Simulation summary

Fe3CoPtNi (P4mm, no. 99); SevenNet-l3i5 (machine-learned potential); V/N: 11.9 A^3/atom
Ca2PI (R-3m, no. 166), +2.4% strain applied along the [11-20] axis; HSE06@PBE; theoretical band gap: 2.59 eV
As2Se3, sheet; PBE0@PBE; electron affinity: 4.07 eV
GaAs; LAK; Poisson's ratio (Voigt–Reuss–Hill average): 0.215; empirically estimated Vickers hardness: 7.128 GPa; polycrystalline longitudinal sound velocity: 5.085 km/s; polycrystalline transverse sound velocity: 3.063 km/s; θD^el: 350.2 K [expt.: Poisson's ratio 0.29 (sphalerite), Knoop hardness 7.35 GPa (Knoop microindentation), longitudinal speed of sound 5.2 km/s (cubic), transverse speed of sound 3.35 km/s (single crystal, 300 K, piezoelectrically active shear mode), Debye temperature 345 K (zincblende, 0 K, from elastic constants)]
BiAsPI (P3m1, no. 156), under 1 GPa pressure; PBE+D3; V/N: 26.9 A^3/atom
Sc2BiAlO6 (P-6m2, no. 187); HSE06; theoretical direct band gap: 3.216 eV
Be2Zn2S3Se (P3m1); LDA (remark: doubtful: it includes the strain energy of another functional's geometry); formation energy from the elements: -0.93 eV/atom
Sc2Mn2N3Cl3 (P-6m2, no. 187); SevenNet-l3i5 (machine-learned potential); V/N: 15.8 A^3/atom
CdCl2-type NiCl2, ε_biax = -2% in the (0001) plane; vdW-DF-C09; V/N: 18.3 A^3/atom [expt.: unstrained NiCl2 (R-3m): volume 20.31 Å³/atom (diffraction)]
TiSiO4 (Cmmm); PBE; theoretical band gap: 1.15 eV
K2SnO2 (Immm, no. 71); MACE-MPA-0 (machine-learned potential); lowest optical phonon frequency at Γ (imaginary shown as negative): -209.7 1/cm
Cu2TiSnO6 (R3); mBJ; net magnetic moment μ: 0.20 μB per atom
NiRh2 (Immm, no. 71); PBEsol; V/N: 12.6 A^3/atom
Cd4Hg2STe5 (P3m1, no. 156); PBE (remark: doubtful); second-order elastic constant C44: 11.28 GPa; Poisson's ratio (Voigt–Reuss–Hill average): 0.358; polycrystalline longitudinal sound velocity: 2.906 km/s; polycrystalline transverse sound velocity: 1.367 km/s; θD^el: 140.4 K
pyrochlore La2Ti2O7 (Fd-3m, no. 227), +1.5% strain applied along the [110] axis; r2SCAN; V/N: 13.0 A^3/atom [expt.: unstrained La2Ti2O7 (P21): volume 12.65 Å³/atom (diffraction)]
LuS (F-43m, no. 216); PBE; formation energy from the elements: -1.49 eV/atom [expt.: LuS (Fm-3m): formation enthalpy -416.6 kJ/mol (powder, 298 K, Knudsen effusion mass spectrometry with Gibbs-Duhem integration)]